Simulation summary

When Hf8N2O [C2/m, no. 12] is calculated with r2SCAN, the ρ is 13.3 g cm⁻³. We ran HSE06 on Ag2HgSnTe4 (silver mercury tin telluride) [I-42m, no. 121] and found that its theoretical band gap is 0.3 eV. When intermetallic Sr2NiZn6Ga [R-3m, no. 166] is calculated with r2SCAN, the energy width ΔE of the hyperbolic window is 0.00 eV and the avg. Im ε_inter for λ from 800 to 2500 nm is 44. We ran HSE06 on intermetallic VCoRu2 [P4/mmm, no. 123] and found that its theoretical band gap is 0.0 eV. We ran r2SCAN+U on PuVF6 (plutonium vanadium fluoride) [C2/m, no. 12] and found that its principal EFG component Vzz at the V site is 8.19 ×10²¹ V/m², its EFG asymmetry parameter η at the V site is 0.18, its modulus of the vanadium nuclear quadrupole coupling e²Qq/h is 10.3 MHz and its highest V NQR frequency is 2.20 MHz. We ran r2SCAN on ordered AgGa0.5Al1.5 [P63/mmc, no. 194] and found that its principal EFG component Vzz at the Ag site is -3.60 ×10²¹ V/m², its EFG asymmetry parameter η at the Ag site is 0.00, its principal EFG component Vzz at the Ga site is -7.69 ×10²¹ V/m², its EFG asymmetry parameter η at the Ga site is 0.00, its modulus of the gallium nuclear quadrupole coupling e²Qq/h is 31.8 MHz and its highest Ga NQR frequency is 15.9 MHz. We ran r2SCAN on intermetallic LaMnNi2 [R-3m, no. 166] and found that its Bader partial charge averaged over La sites is 1.38 e, its Bader partial charge averaged over Mn sites is 0.30 e and its Bader partial charge averaged over Ni sites is -0.84 e. When KLaO2 [P63/mmc] is calculated with r2SCAN, the cell volume per atom is 19 Å3/atom. In the lab, KLaO2 (R-3m) shows a volume of 18.49 Å³/atom (diffraction). We ran r2SCAN on Cu2RuO5 (copper ruthenium oxide) [P4mm, no. 99] and found that its antiferromagnetic ordering temperature is 200 K, its mean-field critical temperature is 410 K and its Curie–Weiss temperature is -318 K. When TiP2S6 [Fdd2] is calculated with r2SCAN + spin-orbit coupling, the valence-band spin splitting is 5 meV and the spin splitting of the conduction band is 10 meV. We ran r2SCAN+rVV10 on Th(C2O4)2·4H2O [C2/c, no. 15] and found that its splitting of the top two valence bands is 0.00 eV. When Gd3Mg3CuAl2 [P-62m] is calculated with r2SCAN, the avg. Bader vol. (Gd) is 21.7 Å3, the avg. Bader vol. (Mg) is 9.2 Å3, the avg. Bader vol. (Cu) is 40.0 Å3 and the avg. Bader vol. (Al) is 38.8 Å3. We ran r2SCAN on intermetallic MnFe6Al [Cmmm, no. 65] and found that its formation energy from the elements is 0.0 eV atom⁻¹. When O2SSbY [P21/m, no. 11] is calculated with r2SCAN, the stiffness matrix element C46 is -19.7 GPa. When Y2Bi2O (yttrium bismuth oxide) [C2/m, no. 12] is calculated with r2SCAN+rVV10, the stiffness matrix element C11 is 74.0 GPa, the stiffness matrix element C12 is 46.7 GPa, the stiffness matrix element C13 is 28.1 GPa, the stiffness matrix element C22 is 116 GPa, the stiffness matrix element C23 is 42.3 GPa and the stiffness matrix element C33 is 121 GPa. We ran r2SCAN on Ta3VCr7Al [P3m1] and found that its ρ × λ (worst axis) is 18.1 ×10⁻¹⁶ Ω m².